Simulation summary

Formula; Space group; Case; Theory; Remark; ω_max(Γ) [cm^-1]; observed
RbLi2Bi; Fm-3m; -; PET-OMAD-S (machine-learned potential); without LO-TO splitting; 213; -
ZnCdMg₂S₄; P4̄2m; -; PBEsol+U; without LO-TO splitting; 346; -
Sr3GeO4; Amm2; -; SevenNet-0 (machine-learned potential); without LO-TO splitting; 453; -
Al3BP3Sb; Pmm2; -; PET-OMat-S (machine-learned potential); without LO-TO splitting; 597; -
In₂O₃ (indium oxide); P31c; -; r2SCAN; without LO-TO splitting; 653; In2O3 (cubic bixbyite, Ia-3): highest zone-centre phonon 628 cm⁻¹ (powder, 300 K, Raman scattering)
BaSrSc2Se6; Cm; -; r2SCAN; without LO-TO splitting; 270; -
HfTaTiSi6; P2; -; PBEsol; without LO-TO splitting; 400; -
CuNi₂PdSc₄; R3̄m; -; MACE-MPA-0 (machine-learned potential); without LO-TO splitting; 206; -
MoNb₃; Cmcm; -; MACE-MPA-0 (machine-learned potential); without LO-TO splitting; 230; -
ZnBaAsF; P4/nmm; -; r2SCAN; without LO-TO splitting; 276; -
BiYO₂I₂; P4mm; (001)-plane biaxial strain: +3%; r2SCAN+D3(BJ); without LO-TO splitting; 451; -
Ca2IrZnC; P4/mmm; -; SOGGA; without LO-TO splitting; 823; -
Cu₂NbZrSi₄; P4mm; -; PET-OMAD-S (machine-learned potential); without LO-TO splitting; 368; -
AlPt₂Pd₂; C2/m; lattice parameters set to Ni₂Pt₂Al values; PBEsol; without LO-TO splitting; 333; -
InNi; P6/mmm; lattice parameters set to CuIn values; r2SCAN; without LO-TO splitting; 214; -
Ga₃In₂As₂Sb₃; R3m; (101̄0) plane strained biaxially by +1%, remaining dimensions unchanged; PET-OMAD-S (machine-learned potential); without LO-TO splitting; 234; -
Ru₂HfSb₂; I4/mmm; -; r2SCAN; without LO-TO splitting; 278; -
Al₂Ge₂O₇; C2/m; -; r2SCAN; without LO-TO splitting; 1139; -
Zr₃GeO₈; P4̄3m; -; PBEsol; without LO-TO splitting; 727; -
GaNb; Cmcm; (010) plane strained biaxially by -1.5%, remaining dimensions unchanged; HSEsol; without LO-TO splitting; 330; -
InNiPdMg; F4̄3m; -; PBEsol; without LO-TO splitting; 266; -
NaCuSe; P-6m2; -; SevenNet-l3i5 (machine-learned potential); without LO-TO splitting; 212; -
PbSiP2; I-42d; -; HSE06; without LO-TO splitting; 505; -
Kr (krypton); Pm3̄n; at 3 gigapascals; HSE06+D3; without LO-TO splitting; 136; -
KSbO₂; C2/c; -; r2SCAN; without LO-TO splitting; 619; -
Pd₂Ti; I4/mmm; uniaxial strain ∥ [100]: +3%; vdW-DF2; without LO-TO splitting; 188; -
GaTlLi₂Te₄; I4̄; uniaxial ε_[001] = +2%, ε_⊥ = 0; r2SCAN; without LO-TO splitting; 317; -
Ru₇Mo; Fmm2; -; PET-MAD-S 1.6 (machine-learned potential); without LO-TO splitting; 238; -
Al₂In₂P₃As; R3m; (0001) plane strained biaxially by +3%, remaining dimensions unchanged; HSE06; without LO-TO splitting; 426; -
RhInF₆; R3̄; -; PBEsol; without LO-TO splitting; 582; -
Sn₂ZrSe₆; C2/m; lattice parameters set to ZrSn₂S₆ values; rVV10; without LO-TO splitting; 254; -
Ti₂BaSrN₄; P4mm; -; PBEsol; without LO-TO splitting; 797; -